Calculated properties

We ran r2SCAN+rVV10 on N substituting for Se in Ta2Se (P4/nmm) (1 in 8) and found that its lattice constant a is 3.330 Å, its lattice constant c is 10.05 Å, its mean distance from the doped site to its 5 nearest neighbours is 2.199 Å and its change in volume per atom is -1.567 %. When a Sb substitutional on As (Sb$_\text{As}$) (6-fold site) in SrCaZnAs$_2$ (Cmc2$_1$) (1 in 12) is calculated with DFT-r2SCAN, the lattice constant a is 4.300 Å, the lattice constant b is 16.81 Å, the lattice constant c is 7.037 Å, the mean distance from the doped site to its 2 nearest neighbours is 2.673 Å and the change in volume per atom is 1.359 %. We ran DFT-PBEsol on SnPSe$_3$ (Pc) and found that its lattice constant a is 6.813 Å, its lattice constant b is 7.641 Å, its lattice constant c is 11.52 Å and its β of the conventional cell is 124.9 °. Experimentally, it has a = 6.814, b = 7.717, c = 11.694 Å (single crystal, 173 K, single-crystal X-ray diffraction, on the paper's own axes). We ran DFT-HSE06 on Sr$_4$PbS$_5$ (I4/mmm) and found that its lattice constant a is 4.257 Å, its lattice constant c is 30.14 Å, its density is 4.366 g/cm³, its mean distance to the nearest neighbour is 3.002 Å and its shortest distance between two atoms is 2.985 Å. When In$_4$GaAs$_4$Sb (Imm2) is calculated with DFT-r2SCAN, the lattice constant a is 4.327 Å, the lattice constant b is 4.329 Å, the lattice constant c is 30.51 Å, the density is 5.522 g/cm³, the mean distance to the nearest neighbour is 2.624 Å and the shortest distance between two atoms is 2.526 Å. We ran DFT-PBEsol on EuAg$_2$Si$_2$ (Fmmm) and found that its lattice constant a is 5.948 Å, its lattice constant b is 5.958 Å, its lattice constant c is 10.50 Å, its density is 7.563 g/cm³, its mean distance to the nearest neighbour is 2.588 Å and its mean distance from Eu to its 16 nearest neighbours is 3.279 Å. When Ti$_3$S$_5$Te (P31m) is calculated with r2SCAN+D3(BJ), the lattice constant a is 5.989 Å, the lattice constant c is 6.005 Å, the density is 3.841 g/cm³, the mean distance to the nearest neighbour is 2.439 Å and the mean distance from S to its 3 nearest neighbours is 2.418 Å. We ran r2SCAN+rVV10 on CaTlBr$_3$ (P2$_1$/m) and found that its lattice constant a is 8.675 Å, its lattice constant b is 4.279 Å, its lattice constant c is 9.079 Å, its density is 4.795 g/cm³, its mean distance to the nearest neighbour is 2.917 Å and its β of the conventional cell is 95.75 °.